## Heusler YAu2In (Fm-3m)
MACE-MPA-0 (machine-learned potential) results
volume: 21.6 A^3/atom
experimental value: volume = 20.47 Å³/atom (diffraction)

## intermetallic TiMo2Al (Fm-3m)
MACE-MPA-0 (machine-learned potential) results
volume: 15.3 A^3/atom

## tungsten molybdenum selenide (WMoSe4) (P-6m2)
rVV10 results
volume: 21.4 A^3/atom

## AlTaO4 (P-4m2), at 3 GPa
SevenNet-0+D3(BJ) (machine-learned potential) results
volume: 9.6 A^3/atom
experimental value: AlTaO4 (C2/m) at ambient pressure: volume = 11.73 Å³/atom (diffraction)

## intermetallic FePtNi6 (P4/mmm), (001)-plane biaxial strain: -4.5%
PET-OMat-S (machine-learned potential) results
volume: 11.1 A^3/atom

## intermetallic AuIn2 (R3m), uniaxial strain ∥ [0001]: -0.75%
PET-OMAD-S (machine-learned potential) results
volume: 22.7 A^3/atom
experimental value: unstrained AuIn2 (Fm-3m): volume = 22.91 Å³/atom (diffraction)

## beta-NaFeO2-type magnesium silicon nitride
AM05 results
volume: 10.8 A^3/atom

## intermetallic CuInSn (I4mm), external pressure of 1 GPa
PET-OMat-S (machine-learned potential) results
volume: 20.9 A^3/atom

## Nb2CN (Imma), uniaxial strain ∥ [100]: -0.5%
PET-OMat-S (machine-learned potential) results
volume: 11.3 A^3/atom

## intermetallic Li3Al5 (P2/m)
PBEsol results
volume: 16.1 A^3/atom

## lanthanum yttrium aluminum oxide (LaYAl2O6) (Imm2)
PBEsol results
volume: 10.5 A^3/atom

## GeSiO4 (P21), +0.8% uniaxial strain along [001]
PBEsol results
volume: 14.9 A^3/atom

## MnP-type chromium phosphide, (001)-plane biaxial strain: -0.75%
PET-OMat-S (machine-learned potential) results
volume: 12.1 A^3/atom
experimental value: unstrained CrP (Pnma): volume = 12.47 Å³/atom (diffraction)

## Ni2PBr (R3m)
PBE results
volume: 18.4 A^3/atom

## WTeO6 (Fm-3m)
PBE results
volume: 14.2 A^3/atom

## FeB-type hafnium monosilicide, (100)-plane biaxial strain: -1.2%
PET-OMat-S (machine-learned potential) results
volume: 16.9 A^3/atom
experimental value: unstrained HfSi (Pnma): volume = 16.97 Å³/atom (diffraction)